rhombohedral Li<sub>2</sub>TaNbO<sub>6</sub> [R-3] was studied in GLLB-SC, where its m<sub>e</sub>* equals 0.83 m₀.
Within LDA, SnSi7C8 [Cm] is found to have a direction-averaged hole mass m<sub>h</sub> (harmonic mean) of 0.717 m₀.
Within PET-OMat-S (machine-learned potential), a sheet of TiSnSe4 (-1.5% biaxial strain in its plane) is found to have an E(ε) − E(0) of 4.006 meV per atom and an avg. in-plane σ<sub>2D</sub> (tension > 0) of -1.094 N/m.
rhombohedral InBi [R-3m] was studied in LDA (VWN), where its N(E<sub>F</sub>) equals 0.569 states/eV per atom and its Fermi-surface average of v<sub>F</sub> equals 11.96 10⁵ m/s.
Ti6TaVC4 [Cm] (at 3 GPa) was studied in r²SCAN, where its density of states N(E) averaged over approximately E<sub>F</sub> ± 0.4 eV equals 0.588 states/eV per atom.
rhombohedral BaZnF<sub>2</sub>Cl<sub>2</sub> [R-3m] was studied in SevenNet-l3i5 (machine-learned potential), where its volume equals 24.7 A^3/atom.
hexagonal SnWTe<sub>4</sub> [P-6m2] was studied in optB88-vdW, where its volume equals 30.2 A^3/atom.
Within optB88-vdW, orthorhombic RbLiTa<sub>2</sub>O<sub>6</sub> [Pmm2] (+2% axial strain in the [100] direction) is found to have a volume of 13.0 A^3/atom.
H3AlO3 [P212121] (-1% biaxial strain in the (001) plane) was studied in PBE, where its volume equals 6.7 A^3/atom. Measurements on unstrained H3AlO3 (P21/c) find a volume of 7.54 Å³/atom (diffraction).
tetragonal Pb<sub>3</sub>Ti<sub>2</sub>SnO<sub>9</sub> [P4mm] (-1% (100) biaxial strain) was studied in PBEsol, where its calculated smallest direct gap equals 1.992 eV.
Li2SrTa2Te7 [I4/mmm] was studied in r²SCAN, where its calculated VBM–CBM gap equals 0.00 eV.
orthorhombic Rb<sub>2</sub>Pd<sub>3</sub>Te<sub>4</sub> [Fddd] was studied in PBE, where its ρ equals 5.552 g/cm³, its ⟨d<sub>NN</sub>⟩ equals 2.940 Å, its lattice parameter along the a axis equals 6.910 Å, its unit cell dimension b equals 11.99 Å, its unit-cell parameter c equals 28.91 Å and its Te-site bond length averaged over the 3 nearest neighbours equals 2.651 Å.
SiGe7 [Amm2] (+3.6% shear strain between [100] and [010]) was studied in PBEsol (remark: doubtful: the gap is so narrow that the bands may be crossed or inverted), where its calculated smallest direct gap equals 0.082 eV.
PbBi2RuO6 [Pmm2] was studied in TPSS (remark: doubtful: it includes the strain energy of another functional's geometry), where its formation energy from the elements equals -0.89 eV per atom.
Within AM05, LiAg2 [Fd-3m] (-2% biaxial strain in the (001) plane) is found to have a density of states N(E) averaged over approximately E<sub>F</sub> ± 0.2 eV of 0.311 states/eV per atom.
monoclinic In<sub>4</sub>P<sub>2</sub>AsSb [Cm] was studied in r²SCAN, where its θ<sub>D</sub> from elastic constants equals 254.2 K.
tetragonal W<sub>2</sub>CrO<sub>9</sub> [P4/mmm] was studied in PET-OMat-S (machine-learned potential), where its second-order elastic constant C<sub>44</sub> equals 59.48 GPa.
Ga5AlAs6 [Pm] was studied in PET-OMat-S (machine-learned potential), where its volume equals 23.8 A^3/atom.
SrTi2SnO6 [P4/mmm] (at 3 GPa) was studied in AM05, where its volume equals 11.7 A^3/atom.
PdNiSi2 [P21/m] (+1.5% biaxial strain in the (001) plane, other dimensions held) was studied in PBEsol, where its density of states N(E) averaged over approximately E<sub>F</sub> ± 0.2 eV equals 0.310 states/eV per atom, its E(ε) − E(0) equals 6.978 meV per atom and its average of the two in-plane principal stresses (tension taken as positive) equals 5.599 GPa.
trigonal PtAs<sub>2</sub> [P-3m1] was studied in PBE+D3(BJ) (remark: without LO-TO splitting), where its highest phonon wavenumber at q = 0 (without LO–TO splitting) equals 182 cm-1.
Within PBEsol, monoclinic NaAgSc<sub>2</sub>S<sub>4</sub> [C2/m] (P = 1 GPa) is found to have a volume of 18.7 A^3/atom.
Within PBEsol, orthorhombic WMo<sub>6</sub> [Fmmm] (-1% (010) biaxial strain) is found to have a density of states N(E) averaged over approximately E<sub>F</sub> ± 0.2 eV of 0.562 states/eV per atom, an E(ε) − E(0) of 4.769 meV per atom and an average of the two in-plane principal stresses (tension taken as positive) of -4.983 GPa.
cubic RuGe [F-43m] was studied in LAK, where its structural energy difference relative to the P213 form equals 632.2 meV per atom.